DFT results

Task: estimate the MACE-MPA-0 (machine-learned potential) result for In3P2As (No. 156).
Answer: Voigt–Reuss–Hill shear modulus 25.50 GPa, Hill-averaged Young's modulus 67.40 GPa, C11 104.1 GPa, C12 46.11 GPa, C13 39.04 GPa and C33 110.8 GPa

Task: estimate the MACE-MPA-0 (machine-learned potential) result for Cu3AuO2 (No. 166).
Answer: Voigt–Reuss–Hill shear modulus 4.54 GPa, Hill-averaged Young's modulus 13.40 GPa, C11 97.02 GPa, C12 82.33 GPa, C13 83.90 GPa and C33 107.1 GPa

Task: estimate the rigid-ion Morse (force field) result for SrCaZr2O6 (P4mm) (remark: doubtful).
Answer: Voigt–Reuss–Hill shear modulus 98.65 GPa, Hill-averaged Young's modulus 251.0 GPa, C11 415.0 GPa, C12 68.59 GPa, C13 67.55 GPa and C33 415.5 GPa

Task: estimate the vdW-DF-C09 result for SiO2 (No. 141).
Answer: Voigt–Reuss–Hill shear modulus 149.8 GPa, Hill-averaged Young's modulus 368.7 GPa, C11 493.1 GPa, C12 105.4 GPa and C13 135.0 GPa
Experiment gives SiO2 (amorphous) a Young's modulus of 70 GPa (293 K). Experiment gives SiO2 (amorphous, fused quartz) a shear modulus of 31.2 GPa (298 K).

Task: estimate the PET-MAD-S 1.6 (machine-learned potential) result for ordered Cs0.5Na0.5F (No. 123).
Answer: Voigt–Reuss–Hill shear modulus 13.72 GPa, Hill-averaged Young's modulus 35.97 GPa, C11 50.82 GPa, C12 28.22 GPa, C13 15.23 GPa and C33 66.37 GPa

Task: estimate the rigid-ion Morse (force field) result for SnSi3O8 (C2).
Answer: Voigt–Reuss–Hill shear modulus 21.66 GPa and Hill-averaged Young's modulus 37.65 GPa

Q: What does PET-MAD-S 1.6 (machine-learned potential) give for Ti (P6/mmm)?
A: The Voigt–Reuss–Hill shear modulus is 55.94 GPa, the Hill-averaged Young's modulus is 142.2 GPa, the C11 is 178.3 GPa, the C12 is 78.44 GPa, the C13 is 48.12 GPa and the C33 is 225.7 GPa.
Measurements on it find a shear modulus of 60 GPa (polycrystal, resonant ultrasound), a Young's modulus of 152 GPa (polycrystal, resonant ultrasound), a C11 of 178.9 GPa (300 K, measured polycrystal stiffness), a C12 of 90.2 GPa (300 K, measured polycrystal stiffness), a C13 of 60.8 GPa (300 K, measured polycrystal stiffness) and a C33 of 228.4 GPa (300 K, measured polycrystal stiffness).

Task: estimate the MACE-MPA-0 (machine-learned potential) result for Ag (No. 225).
Answer: Voigt–Reuss–Hill shear modulus 26.23 GPa, Hill-averaged Young's modulus 71.14 GPa, C11 100.3 GPa, C12 73.50 GPa, C44 40.98 GPa and Poisson's ratio νH in the Hill approximation 0.356
In experiments on it, the shear modulus is 30 GPa (fcc), the Young's modulus is 76 GPa (fcc, 293 K), the C11 is 120 GPa (fcc, single crystal, 298 K), the C12 is 92 GPa (fcc), the C44 is 46.1 GPa and the Poisson's ratio is 0.38 (fcc).

Q: What does MACE-MPA-0 (machine-learned potential) give for Zr5WN6 (C2/m)?
A: The Voigt–Reuss–Hill shear modulus is 108.8 GPa, the Hill-averaged Young's modulus is 286.7 GPa, the Poisson's ratio νH in the Hill approximation is 0.318, the polycrystalline longitudinal sound velocity is 6.947 km/s, the transverse acoustic velocity vT in polycrystalline form is 3.590 km/s and the elastic-constant Debye temperature TD is 524.6 K.

Q: What does SevenNet-0 (machine-learned potential) give for SnTi2CdO6 (No. 146)?
A: The Voigt–Reuss–Hill shear modulus is 24.76 GPa, the Hill-averaged Young's modulus is 68.10 GPa, the C11 is 207.9 GPa, the C12 is 120.1 GPa, the C13 is 86.45 GPa and the C33 is 68.43 GPa.

Q: What does SevenNet-l3i5 (machine-learned potential) give for SnSi2Ge3 (No. 44)?
A: The Voigt–Reuss–Hill shear modulus is 29.38 GPa and the Hill-averaged Young's modulus is 77.11 GPa.

Q: What does MACE-MPA-0 (machine-learned potential) give for Co8MoNb2Ta (No. 160)?
A: The Voigt–Reuss–Hill shear modulus is 79.23 GPa, the Hill-averaged Young's modulus is 212.7 GPa, the C11 is 334.9 GPa, the C12 is 176.1 GPa, the C13 is 164.3 GPa and the C33 is 342.1 GPa.

Q: What does DFT (PBE) give for cubic ZrBaO3 (No. 221)?
A: The Voigt–Reuss–Hill shear modulus is 92.72 GPa, the Hill-averaged Young's modulus is 230.6 GPa, the C11 is 290.2 GPa, the C12 is 79.45 GPa and the C44 is 85.13 GPa.
In experiments on it, the shear modulus is 103 GPa (cubic perovskite) and the Young's modulus is 240.5 GPa (polycrystal, 96% dense, 298 K).

Q: What does PET-MAD-S 1.6+D3(BJ) (machine-learned potential) give for BaPbF4 (P4/nmm)?
A: The Voigt–Reuss–Hill shear modulus is 16.23 GPa, the Hill-averaged Young's modulus is 41.34 GPa, the C11 is 102.7 GPa, the C12 is 0.80 GPa, the C13 is 23.87 GPa and the C33 is 24.52 GPa.

Task: estimate the r2SCAN+rVV10 result for galena (PbS) (No. 225) (NaCl-type starting structure).
Answer: Voigt–Reuss–Hill shear modulus 33.11 GPa, Hill-averaged Young's modulus 84.06 GPa, C11 148.8 GPa, C12 16.74 GPa, C44 20.05 GPa and Poisson's ratio νH in the Hill approximation 0.269
In the lab, it shows a shear modulus of 32.6 GPa (galena, 293 K), a Young's modulus of 68.95 GPa (polycrystal, resonant ultrasound spectroscopy), a C11 of 127 GPa (galena, single crystal, 298 K), a C12 of 29.8 GPa (300 K), a C44 of 24.8 GPa (300 K) and a Poisson's ratio of 0.28 (rock salt, ultrasonic sound velocity).

Q: What does PET-OMAD-S (machine-learned potential) give for ZnPtSeTe (No. 123)?
A: The Voigt–Reuss–Hill shear modulus is 32.50 GPa, the Hill-averaged Young's modulus is 87.96 GPa, the C11 is 138.5 GPa, the C12 is 107.8 GPa, the C13 is 50.20 GPa and the C33 is 205.1 GPa.

Task: estimate the DFT (PBEsol) result for ordered Sc0.75Al0.25N (No. 65).
Answer: Voigt–Reuss–Hill shear modulus 159.8 GPa, Hill-averaged Young's modulus 385.9 GPa, Poisson's ratio νH in the Hill approximation 0.207, polycrystalline longitudinal sound velocity 10.04 km/s, transverse acoustic velocity vT in polycrystalline form 6.101 km/s and elastic-constant Debye temperature TD 915.5 K

Q: What does CHGNet 0.3.0 (machine-learned potential) give for RuWO4 (No. 47) (remark: doubtful: it relaxed to a cell whose proportions differ from the given one's by over 8%)?
A: The Voigt–Reuss–Hill shear modulus is 37.57 GPa, the Hill-averaged Young's modulus is 106.5 GPa, the Poisson's ratio νH in the Hill approximation is 0.417, the polycrystalline longitudinal sound velocity is 5.619 km/s, the transverse acoustic velocity vT in polycrystalline form is 2.121 km/s and the elastic-constant Debye temperature TD is 316.9 K.

Task: estimate the PET-OMAD-S (machine-learned potential) result for Cu2O (Pn-3m).
Answer: Voigt–Reuss–Hill shear modulus 3.92 GPa, Hill-averaged Young's modulus 11.63 GPa, C11 124.9 GPa, C12 124.3 GPa, C44 11.72 GPa and Poisson's ratio νH in the Hill approximation 0.484
As measured, it has a shear modulus of 10.35 GPa (cuprite), a Young's modulus of 30.12 GPa, a C11 of 121 GPa, a C12 of 105 GPa, a C44 of 10.9 GPa (4 K, ultrasonic pulse echo) and a Poisson's ratio of 0.455 (Cu2O type, Hill average from single-crystal elastic constants, ultrasonic pulse).

Task: estimate the PET-OMAD-S (machine-learned potential) result for RbZn4As3 (P4/mmm).
Answer: Voigt–Reuss–Hill shear modulus 17.68 GPa, Hill-averaged Young's modulus 45.66 GPa, C11 86.48 GPa, C12 17.56 GPa, C13 20.38 GPa and C33 48.58 GPa

Task: estimate the MACE-MPA-0 (machine-learned potential) result for MnCrO4 (No. 11).
Answer: Voigt–Reuss–Hill shear modulus 55.51 GPa, Hill-averaged Young's modulus 141.2 GPa, Poisson's ratio νH in the Hill approximation 0.272, polycrystalline longitudinal sound velocity 6.307 km/s, transverse acoustic velocity vT in polycrystalline form 3.530 km/s and elastic-constant Debye temperature TD 532.2 K

Task: estimate the EAM (force field) result for CoNi2Cu (Cmmm).
Answer: Voigt–Reuss–Hill shear modulus 75.64 GPa, Hill-averaged Young's modulus 197.3 GPa, Poisson's ratio νH in the Hill approximation 0.304, polycrystalline longitudinal sound velocity 5.493 km/s, transverse acoustic velocity vT in polycrystalline form 2.913 km/s and elastic-constant Debye temperature TD 433.6 K

Q: What does DFT (PBEsol) give for Gd2O3 (No. 115)?
A: The Voigt–Reuss–Hill shear modulus is 45.90 GPa, the Hill-averaged Young's modulus is 121.2 GPa, the C11 is 189.1 GPa, the C12 is 96.90 GPa, the C13 is 59.75 GPa and the C33 is 198.7 GPa.
Measurements on Gd2O3 (C2/m) find a shear modulus of 58.8 GPa (polycrystal, room-temperature moduli extrapolated linearly to zero porosity). Measurements on Gd2O3 (phase not stated) find a Young's modulus of 124 GPa (ceramic, containing about 2% Tb, sintered at 1500 C).

Task: estimate the MACE-MPA-0 (machine-learned potential) result for B2 CoTi (No. 221).
Answer: Voigt–Reuss–Hill shear modulus 41.60 GPa, Hill-averaged Young's modulus 115.0 GPa, C11 199.3 GPa, C12 144.3 GPa, C44 54.88 GPa and Poisson's ratio νH in the Hill approximation 0.382
Experiment gives it a shear modulus of 54 GPa, a Young's modulus of 143 GPa, a C11 of 203 GPa (rectangular parallelepiped resonance), a C12 of 129 GPa (rectangular parallelepiped resonance) and a C44 of 68 GPa (rectangular parallelepiped resonance).